DFT results

Q: What does PBE0-1/3 give for Cd3ZnTe4 (Amm2)?
A: The volume is 33.4 Å³/atom.

Q: What does GGA-PBEsol give for InGa5NPSb4 (Pmm2)?
A: The volume is 24.3 Å³/atom.

Q: What does GGA-PBEsol give for Al₅AsInSb₅ (No. 156) (-1.5% biaxial strain in the (11-20) plane)?
A: The volume is 28.4 Å³/atom.

Task: estimate the AM05 result for CuHgLiS₄Sn (No. 82).
Answer: volume 21.9 Å³/atom

Q: What does MACE-MPA-0 (machine-learned potential) give for BaBiCdH (No. 156)?
A: The volume is 27.6 Å³/atom.

Task: estimate the GGA-PBEsol result for Br₆InRbZn (No. 149).
Answer: volume 34.3 Å³/atom

Task: estimate the PET-OMat-S (machine-learned potential) result for Ge₃P₄ (No. 215).
Answer: volume 20.8 Å³/atom

Q: What does r²SCAN give for MgO₄Zn₃ (No. 38)?
A: The volume is 12.4 Å³/atom.

Q: What does r²SCAN give for Ga₃InN₄ (No. 38) (+1% biaxial strain in the (001) plane)?
A: The volume is 12.6 Å³/atom.

Experimentally, SeO2 (P42/mbc) has a volume of 14.58 Å³/atom (139 K, diffraction).
Q: What does HSE06+D3(BJ) give for SeO₂ (selenious anhydride) (No. 41)?
A: The volume is 16.1 Å³/atom.

Task: estimate the vdW-DF3-opt2 result for HgNa₂Se₄Si (No. 121).
Answer: volume 28.3 Å³/atom

Task: estimate the LDA result for CdMg₂S₃ (No. 156).
Answer: volume 23.1 Å³/atom

Task: estimate the r²SCAN result for HgSeTe₄Zn₄ (No. 8) (+1.5% biaxial strain in the (001) plane).
Answer: volume 28.9 Å³/atom

Task: estimate the OFR2 result for AuScTe₂ (No. 166).
Answer: volume 31.7 Å³/atom

Q: What does r²SCAN give for InO₆ScZn₃ (No. 160)?
A: The volume is 12.4 Å³/atom.

Q: What does LDA give for HfInTiZn (No. 99)?
A: The volume is 17.3 Å³/atom.